CuNb3O8 (P21/c): theory against experiment

Direct gap: calculated: SCAN 0.95 eV; r2SCAN0 2.97 eV; optB86b-vdW 0.88 eV; mBJ, on the r2SCAN structure 0.61 eV; LAK, on the r2SCAN structure 0.90 eV; DFT-PBE 0.87 eV; DFT-HSE06 1.86 eV; revTPSS 0.84 eV; mTASK, on the r2SCAN structure 1.02 eV; PBE0 2.90 eV; AM05 0.89 eV; DFT-r2SCAN 0.93 eV; DD-RSH-CAM with spin-orbit coupling, on the r2SCAN structure 2.60 eV; B3LYP 2.52 eV | experiment: 1.45 eV (smallest direct gap, powder, optical absorption edge)
Volume: calculated: DFT-PBE 11.93 Å³/atom; HSE06+D3 11.39 Å³/atom; PBE0 11.75 Å³/atom; DFT-HSE06 11.75 Å³/atom; PBE+D3 11.61 Å³/atom; MS2 11.52 Å³/atom; LAK 12 Å³/atom; DFT-r2SCAN 11.56 Å³/atom; r2SCAN+rVV10 11.43 Å³/atom; DFT (LDA) 11.04 Å³/atom; BEEF-vdW 12.16 Å³/atom; HSEsol 11.37 Å³/atom; DFT-PBEsol 11.39 Å³/atom; r2SCAN0 11.55 Å³/atom | experiment: 11.67 Å³/atom (diffraction)
Band gap: calculated: TASK, on the r2SCAN structure 0.88 eV; SCAN 0.86 eV; DFT-PBE 0.79 eV; LAK, on the r2SCAN structure 0.83 eV; rev-vdW-DF2 0.79 eV; B3LYP, on the r2SCAN structure 2.14 eV; DFT-PBEsol 0.78 eV; r2SCAN+rVV10 0.84 eV; DD-RSH-CAM with spin-orbit coupling, on the r2SCAN structure 2.51 eV; PBE0 2.84 eV; DFT-HSE06 1.78 eV; DFT-r2SCAN 0.85 eV; r2SCANh, on the r2SCAN structure 1.47 eV; DFT (LDA) 0.79 eV | experiment: 1.3 eV (300 K); 1.27 eV (powder, optical absorption edge)